CuCdVO4 (space group Cmcm, #63) was studied in DFT-r2SCAN, where its cell volume per atom equals 12.5 Å³/atom. In experiments on it, the volume is 12.72 Å³/atom (diffraction).
K2BaOsO6 (space group Fm-3m, #225) was studied in DFT-r2SCAN, where its ΔHf equals -1.77 eV/atom.
Within DFT-HSE06, Tl2OsO2Cl4 (space group I4/mmm, #139) is found to have a computed energy gap of 2.42 eV.
Within DFT-r2SCAN, CsPdBr3 (space group Pm-3m, #221) is found to have a cell volume per atom of 29.3 Å³/atom.
Within DFT-PBE, SmMo2SiC (space group Cmcm, #63) is found to have a cell volume per atom of 16.6 Å³/atom.
CsK2Zn3As3 (space group P-6m2, #187) was studied in HSEsol, where its cell volume per atom equals 27.1 Å³/atom.
Within r2SCAN+rVV10, Ca3B2O4F4 (space group C2, #5) is found to have a ΔHf of -3.51 eV/atom.
Cs3RbPb4 (space group Pmn21, #31) was studied in DFT-r2SCAN, where its volumetric mass density equals 5.43 g cm⁻³, its ΔE vs. competing phases equals 19 meV/atom and its cohesive energy equals 2.13 eV/atom.
LiV5O8 (space group R-3m, #166) was studied in DFT-r2SCAN, where its net magnetic moment μ equals 0.00 μB/atom.
BiAu3I6 (space group R3, #146) was studied in DFT-HSE06, where its computed energy gap equals 2.61 eV.
η-W3Ni3C (compare: mixture) was studied in PBEsol against the same mixture, where its E(compound) − E(competing-phase mixture) in PBEsol equals 61 meV/atom.
Within DFT-r2SCAN, PdSb2 (space group Pnnm, #58) is found to have a net magnetic moment μ of 0.00 μB/atom.
Rb2CuCrCl6 (space group Fm-3m, #225) was studied in DFT-PBE, where its net magnetic moment μ equals 0.00 μB/atom.
NiPO4 (space group C2/c) was studied in r2SCAN+rVV10, where its volumetric mass density equals 4.35 g cm⁻³, its cohesive energy equals 5.12 eV/atom and its electronic DOS g(EF) equals 0.09 per eV per atom.
FrCsTe (space group Pnma, #62) was studied in r2SCAN+rVV10, where its volumetric mass density equals 5.44 g cm⁻³.
spinel HgCr2O4 was studied in PBE0, where its largest atom-resolved magnetic moment equals 2.50 Bohr magnetons, its saturation magnetic polarisation Js equals 0.86 T and its energy of the lowest non-ferromagnetic order relative to the ferromagnetic state equals 0.0 meV per magnetic atom. When HgCr2O4 (Fd-3m) is measured, the ordered moment is 1.74 μB (for Cr, assuming a single magnetic phase, at a low temperature, by neutron diffraction, on a polycrystal).
Within the RPA on the volume (on PBEsol's orbitals), rhombohedral LaGaO3 (space group R-3c, #167) is found to have a RPA atomic volume of 11.83 Å³/atom. Experimentally, it has a volume of 11.91 Å³/atom (diffraction).
SrHgTi2O6 (space group Immm) was studied in DFT-PBE, where its cell volume per atom equals 11.9 Å³/atom.
Within DFT-r2SCAN, Ti2NbAu (space group Fm-3m, #225) is found to have a cell volume per atom of 16.5 Å³/atom.
Within DFT-r2SCAN, perovskite LiEuH3 is found to have a cell volume per atom of 10.3 Å³/atom. When it is measured, the volume is 10.87 Å³/atom (diffraction).
Within the learned potential PET-OMATPES, at its own relaxed structure and not DFT's, LiCo2SbO6 (space group R3) is found to have a V0 (MLIP-relaxed structure) of 9.39 Å³/atom, an E_f (MLIP energies, MLIP-relaxed geometries) of -1.526 eV/atom and a machine-learned force field energy above the hull of competing phases at MLFF-optimised geometries of 61 meV/atom.
Within DFT-r2SCAN, calcite LuBO3 is found to have a volumetric mass density of 6.89 g cm⁻³, a ΔE vs. competing phases of 13 meV/atom and a cohesive energy of 7.13 eV/atom. When LuBO3 (phase not stated) is measured, the density is 6.9 g/cm³.
La2SnI2 (space group R-3m) was studied in r2SCAN+rVV10, where its volumetric mass density equals 5.38 g cm⁻³, its ΔE vs. competing phases equals -14 meV/atom and its cohesive energy equals 4.39 eV/atom.
Nd3CoNi2Ga3 (space group P-6, #174) was studied in DFT-PBE, where its shear modulus μ equals 23.7 GPa and its E equals 65 GPa.
Within HSEsol, Sr3AsCl3 (space group Pm-3m, #221) is found to have a computed energy gap of 2.30 eV.
NaNb(BO3)2 (space group P-31c) was studied in DFT-r2SCAN, where its ΔHf equals -2.64 eV/atom.
Within DFT-r2SCAN, U6Co6Ni3B4 (space group P6/mmm, #191) is found to have a net magnetic moment μ of 0.27 μB/atom.
Within r2SCAN+rVV10, Lu2O2(SO4) (space group I-42m, #121) is found to have a cell volume per atom of 11.9 Å³/atom.
Within DFT-r2SCAN, CrTh2ReN6 (space group Fm-3m, #225) is found to have a cell volume per atom of 11.7 Å³/atom.
RbClO3 (space group R3m, #160) was studied in DFT-r2SCAN, where its electronic dielectric permittivity εel (r2SCAN meta-GGA) equals 2.47.
Within DFT-r2SCAN, LiHfPtZn (space group F-43m, #216) is found to have a volumetric mass density of 11.90 g cm⁻³, a ΔE vs. competing phases of 69 meV/atom, a cohesive energy of 4.42 eV/atom and an electronic DOS g(EF) of 0.93 per eV per atom.
Within r2SCAN+U, β2-Na2UF6 is found to have a net magnetic moment μ of 0.00 μB/atom.